First-principles data

We ran PET-OMAD-S (machine-learned potential) on TlYS₂ (R3̄m, #166) and found that its bulk modulus B0 is 50 GPa.
We ran PBEsol on lead sulfide (Fm3̄m, #225) (in the unit cell of PbSe) and found that its νH is 0.211, its polycrystalline longitudinal elastic wave velocity vl is 3.253 km/s, its transverse elastic wave velocity in the polycrystal is 1.969 km/s and its Debye temperature from elastic constants is 212.5 K. Measurements on unstrained PbS (Fm-3m) find a transverse speed of sound of 1900 m/s (300 K, ultrasonic pulse-echo). Measurements on unstrained PbS (NaCl type, Fm-3m) find a longitudinal speed of sound of 3460 m/s. Measurements on unstrained PbS (cubic, Fm-3m) find a Debye temperature of 227 K (single crystal). Measurements on unstrained PbS (rock salt, Fm-3m) find a Poisson's ratio of 0.28 (ultrasonic sound velocity).
We ran PBEsol on gallium arsenide and found that its volume per atom is 23 A^3/atom. Experiment gives it a volume of 22.59 Å³/atom (diffraction).
When potassium fluoride (Fm3̄m, #225) ((001)-plane biaxial strain: +2%) is calculated with PBE0@PBE, the computed band gap is 9.0 eV. Measurements on unstrained KF (Fm-3m) find a band gap of 10.8 eV.
We ran PET-OMat-S (machine-learned potential) on Al₄PAs₃ (R3m, #160) and found that its lowest zone-center optical phonon frequency (negative if imaginary) is 59.82 cm⁻¹.
We ran r2SCAN on MgZnO2 (P4/mmm) and found that its computed Eg (direct) is 3.677 eV. Experiment gives MgZnO2 (alloy, P63mc) a band gap of 4.5 eV (film).
When rocksalt lithium bromide (Fm3̄m, #225) is calculated with PBE, the volume per atom is 21 A^3/atom. In the lab, it shows a volume of 20.81 Å³/atom (diffraction).
When LuAu₂ (I4/mmm, #139) is calculated with r2SCAN, the bulk resistivity at room temperature is 8 uOhm cm.
We ran PBEsol on rock-salt PbSe (Fm-3m) (+3% uniaxial strain along [001]) (remark: doubtful: the gap is so narrow that the bands may be inverted) and found that its reciprocal of the direction-averaged inverse hole effective mass is 0.099 mₑ. As measured, unstrained PbSe (Fm-3m) has a hole mass of 0.34 m_e (300 K).
When bcc tantalum ((001)-plane biaxial strain: +1%) is calculated with r2SCAN, the ρ0λ within the basal plane is 4.471 10⁻¹⁶ Ω m², the ρλ along the c-axis is 4.215 10⁻¹⁶ Ω m², the strain energy is 2.330 meV atom⁻¹ and the half-trace of the in-plane stress tensor (compression negative) is 2.368 GPa.
When Ag₃Sn (P3̄m1, #164) is calculated with PBEsol (remark: doubtful), the phonon-induced electrical resistivity parallel to the basal plane at 300 K is 6.228 uOhm cm. When Ag3Sn (Cu3Ti type (oP8), Pmmn) is measured, the resistivity is 12.5 μΩ cm.
We ran r2SCAN on hexagonal close-packed silver (pressure: 3 GPa) and found that its bulk resistivity at room temperature is 2 uOhm cm. In experiments on Ag (Fm-3m) at ambient pressure, the resistivity is 1.6 μΩ cm (bulk).
When antifluorite lithium telluride is calculated with r2SCAN, the reciprocal of the direction-averaged inverse hole effective mass is 0.500 mₑ.
When GaAlSb₂ (P4̄m2, #115) is calculated with GW (G₀W₀@PBE), the computed Eg (direct) is 1.159 eV.
We ran PW91 on gold ((001)-plane biaxial strain: -1%) and found that its mean density of states in a window of roughly ±0.2 eV centred on EF is 0.291 states/eV per atom, its mean magnitude of the group velocity on the Fermi surface is 13.33 10⁵ m/s, its free-carrier plasma energy averaged over all directions is 8.747 eV, its intraband plasma frequency ωp (E ∥ ab) is 8.746 eV, its bare c-axis plasma frequency ωp,c is 8.747 eV and its directionally averaged resistivity–mean free path product is 8.686 10⁻¹⁶ Ω m². Experiment gives unstrained Au (Fm-3m) a plasma energy of 9 eV, a plasma energy of 8.9 eV (Drude fit with constant interband permittivity) and a plasma energy of 8.6 eV (Drude model).
We ran PBEsol on wurtzite zinc selenide (remark: without LO-TO splitting) and found that its highest phonon wavenumber at q = 0 (without LO–TO splitting) is 215 cm⁻¹. Experiment gives ZnSe (zincblende, F-43m) a highest zone-centre phonon of 207 cm⁻¹ (Raman scattering).
We ran PBE+D3(BJ) on cubic strontium chloride ((001)-plane biaxial strain: +2%) and found that its volume per atom is 29 A^3/atom. Experiment gives unstrained SrCl2 (Fm-3m) a volume of 28.23 Å³/atom (diffraction).
When zinc-blende AlP (F-43m) is calculated with PBE, the computed Eg (direct) is 3.262 eV. In experiments on it, the smallest direct gap is 3.6 eV (cubic, 4.2 K, at Γ point).
When Sc2InN3 (P-3m1) is calculated with PBE, the computed band gap is 1.0 eV.
We ran r2SCAN on LaRhGe₃ (I4mm, #107) and found that its computed band gap is 0.0 eV. Experimentally, it has a band gap of 0 eV (a metal, no gap).
When InAlN₂ (P3m1, #156) ((101̄0)-plane biaxial strain: -3.6%) is calculated with PBE, the computed band gap is 1.1 eV. Experimentally, Al0.5In0.5N (alloy, wurtzite, P63mc) has an optical gap of 2.56 eV (film, sputtered on sapphire, degenerate n-type 10^20-10^21 cm-3, Burstein-Moss shifted).
When InAl₂PAs₂ (I4̄m2, #119) is calculated with PET-OMat-S+D3(BJ) (machine-learned potential), the lowest zone-center optical phonon frequency (negative if imaginary) is 58.87 cm⁻¹.
We ran r2SCAN on MoB2 (P6/mmm) (on the lattice of VB2) and found that its ρλ along the c-axis is 4.095 10⁻¹⁶ Ω m².
We ran PBEsol on zincblende SiGe (pressure: 2 GPa) and found that its average lattice thermal conductivity at 300 K is 104.4 W/(m K).